Computed values

trigonal Cd3Zn3Se2Te4 [P3m1] was studied in DFT-PBEsol (remark: without LO-TO splitting), where its highest zone-center phonon equals 217 cm-1.
hexagonal GaHf2C [P6_3/mmc] was studied in SevenNet-0 (machine-learned potential) (remark: without LO-TO splitting), where its highest zone-center phonon equals 523 cm-1.
TiPtAl [P63/mmc] (+2.4% uniaxial strain along [11-20]) was studied in EAM (force field) (remark: without LO-TO splitting), where its highest zone-center phonon equals 313 cm-1.
monoclinic GaIn2Y6P3 [C2/m] (+1% biaxial strain in the (010) plane, other dimensions held) was studied in PET-OMat-S (machine-learned potential) (remark: without LO-TO splitting), where its highest zone-center phonon equals 299 cm-1.
tetragonal Al2Pt4TiSc [P4/mmm] was studied in DFT-PBEsol (remark: without LO-TO splitting), where its highest zone-center phonon equals 306 cm-1.
trigonal RhHgTlI6 [P312] was studied in DFT-PBEsol (remark: without LO-TO splitting), where its highest zone-center phonon equals 205 cm-1.
zinc-blende ZnSe [F-43m] was studied in r²SCAN+D3(BJ)-ATM (remark: without LO-TO splitting), where its highest zone-center phonon equals 209 cm-1. When ZnSe (F-43m) is measured, the highest zone-centre phonon is 205 cm⁻¹ (zinc blende, powder, 300 K, Raman scattering).
Within PET-OMAD-S (machine-learned potential), alpha-calcium fluoride (started as fluorite) (remark: without LO-TO splitting) is found to have a highest zone-center phonon of 317 cm-1. In experiments on it, the highest zone-centre phonon is 320 cm⁻¹ (fluorite, Raman spectroscopy).
Within DFT-PBEsol, O3-ScNaO2 [R-3m] (remark: without LO-TO splitting) is found to have a highest zone-center phonon of 528 cm-1.
rhombohedral Hg2Li2PSb [R3m] was studied in DFT (r2SCAN) (remark: without LO-TO splitting), where its highest zone-center phonon equals 294 cm-1.
hexagonal Pd5Co [P-62m] was studied in DFT-PBEsol (remark: without LO-TO splitting), where its highest zone-center phonon equals 233 cm-1.
La3Y2LuSb3Bi3 [Cm] was studied in MACE-MPA-0 (machine-learned potential) (remark: without LO-TO splitting), where its highest zone-center phonon equals 152 cm-1.
Within DFT (r2SCAN), tetragonal AgCrHf [P4/nmm] (on the lattice of HfNbAg) (remark: without LO-TO splitting) is found to have a highest zone-center phonon of 266 cm-1.
TiTaPd2Si2 [Amm2] was studied in DFT (r2SCAN) (remark: without LO-TO splitting), where its highest zone-center phonon equals 321 cm-1.
rhombohedral AlIn3P3Sb [R3m] was studied in DFT-PBEsol (remark: without LO-TO splitting), where its highest zone-center phonon equals 374 cm-1.
Within hybrid DFT (HSE06), α-GeTe [R3m] (+1.5% shear strain between [0001] and [1-100]) (remark: doubtful: the differences between the cells may be largely numerical noise or rounding; without LO-TO splitting) is found to have a highest zone-center phonon of 156 cm-1. Measurements on unstrained GeTe (rhombohedral, R3m) find a highest zone-centre phonon of 122 cm⁻¹ (A1 mode, Raman).
Within PET-OMat-S (machine-learned potential), trigonal MnCa2O3 [P-3m1] (remark: without LO-TO splitting) is found to have a highest zone-center phonon of 497 cm-1.
trigonal Al2GaSc3N6 [P-3m1] was studied in DFT (r2SCAN) (remark: without LO-TO splitting), where its highest zone-center phonon equals 760 cm-1.
rhombohedral MnCr3Ta2 [R-3m] (on the lattice of Ta2V3Mn) was studied in DFT-PBEsol (remark: without LO-TO splitting), where its highest zone-center phonon equals 351 cm-1.
Within DFT (LDA), Sc2Se3 [R-3c] (remark: without LO-TO splitting) is found to have a highest zone-center phonon of 302 cm-1.
Pb2CGe [R3m] was studied in DFT-PBEsol (remark: without LO-TO splitting), where its highest zone-center phonon equals 474 cm-1.
Within PET-OMat-S (machine-learned potential), tetragonal WV2HfO10 [P4] (remark: without LO-TO splitting) is found to have a highest zone-center phonon of 953 cm-1.
rhombohedral CdB2PbO6 [R-3] was studied in SevenNet-0 (machine-learned potential) (remark: without LO-TO splitting), where its highest zone-center phonon equals 1100 cm-1.
Within Stillinger-Weber (force field), Cd4SeTe3 [I-42m] (remark: without LO-TO splitting) is found to have a highest zone-center phonon of 230 cm-1.
orthorhombic Ta2MgSe6 [Imm2] was studied in MACE-MPA-0 (machine-learned potential) (remark: without LO-TO splitting), where its highest zone-center phonon equals 251 cm-1.
Within vdW-DF-cx, monoclinic In2Si2O7 (indium disilicate) [C2/m] (remark: without LO-TO splitting) is found to have a highest zone-center phonon of 1083 cm-1. In the lab, it shows a highest zone-centre phonon of 1175 cm⁻¹ (infrared spectroscopy).
Within SOGGA, orthorhombic Nb2H [C222] (remark: without LO-TO splitting) is found to have a highest zone-center phonon of 1454 cm-1.
Within SevenNet-l3i5 (machine-learned potential), tetragonal Mo2Si [I4/mcm] (remark: without LO-TO splitting) is found to have a highest zone-center phonon of 427 cm-1.
β-tin (+0.5% uniaxial strain along [001]) was studied in DFT (LDA) (remark: without LO-TO splitting), where its highest zone-center phonon equals 130 cm-1. Measurements on unstrained Sn (beta-Sn, body-centred tetragonal, I41/amd) find a highest zone-centre phonon of 125.1 cm⁻¹ (300 K, Raman scattering).
Within DFT-PBEsol, tetragonal AgScSe2 [P-42_1m] (remark: without LO-TO splitting) is found to have a highest zone-center phonon of 221 cm-1.
Within hybrid DFT (HSE06), tetragonal Zn2Hg2CdSe5 [I-4m2] (remark: without LO-TO splitting) is found to have a highest zone-center phonon of 216 cm-1.
Within HSE06+D3(BJ), orthorhombic AgI (silver iodide) [Cmme] (remark: without LO-TO splitting) is found to have a highest zone-center phonon of 215 cm-1. In experiments on AgI (P63mc), the highest zone-centre phonon is 112 cm⁻¹ (nanostructure, Raman scattering).